Simulation summary

[PBEsol] AlGa [Pm-3m]: volume = 17.4 Å³ per atom
[WC] AlAuK2I6 [P4/mmm], at 2 GPa: volume = 35.1 Å³ per atom
[r2SCAN] MnK6Cl8 [Fm-3m]: volume = 31.7 Å³ per atom
[LDA] diamond-cubic Ge [Fd-3m]: volume = 21.9 Å³ per atom [measured: volume 22.63 Å³/atom (298 K, diffraction)]